Calculated properties

## TiVC2 (Pmmm)
PBEsol results
average volume per atom: 9.6 Å³/atom

## MgSnAs2 (P3m1)
PBEsol results
average volume per atom: 27.6 Å³/atom

## KNaVF6 (F-43m), -1% biaxial strain in the (001) plane
MACE-MPA-0 (machine-learned potential) results
average volume per atom: 16.6 Å³/atom

## TaVO5 (I4mm), at 4 GPa
PET-MAD-S 1.6 (machine-learned potential) results
average volume per atom: 16.5 Å³/atom
measured: TaVO5 (Pnma) at ambient pressure: volume = 16.19 Å³/atom (diffraction)

## Mg2Cu3O5 (Imm2)
r2SCAN results
average volume per atom: 11.4 Å³/atom

## W4GaAlC2 (P-6m2)
PBE results
average volume per atom: 13.4 Å³/atom

## TaRuS4 (P21/c), at 10 GPa
CHGNet 0.3.0 (machine-learned potential) results
average volume per atom: 15.5 Å³/atom

## PtPdGeSi (Pm)
LDA results
average volume per atom: 15.1 Å³/atom

## Ti5S8 (C2/m), -1.2% biaxial strain in the (001) plane
PBEsol results
average volume per atom: 17.0 Å³/atom

## PdTe2 (P-3m1), at 6 GPa
MACE-MPA-0 (machine-learned potential) results
average volume per atom: 23.2 Å³/atom
measured: PdTe2 (P-3m1) at ambient pressure: volume = 23.90 Å³/atom (113 K, diffraction)

## tetragonal LaOF, -2.4% uniaxial strain along [110]
MACE-MPA-0 (machine-learned potential) results
average volume per atom: 16.2 Å³/atom
measured: unstrained LaOF (P4/nmm): volume = 16.32 Å³/atom (diffraction)

## Bi2RuScO6 (P4/mmm), at 8 GPa
PET-OMat-S (machine-learned potential) results
average volume per atom: 12.4 Å³/atom

## TiSnS3Te (P3m1), -0.5% biaxial strain in the (0001) plane
LDA results
average volume per atom: 21.7 Å³/atom

## ScSbSeTe2 (Cm)
PET-OMat-S (machine-learned potential) results
average volume per atom: 30.4 Å³/atom

## InGa2Sb3 (P63mc)
SevenNet-l3i5+D3(BJ) (machine-learned potential) results
average volume per atom: 30.5 Å³/atom

## ZnIn2 (I4/mcm), +2.4% uniaxial strain along [001]
AM05 results
average volume per atom: 21.8 Å³/atom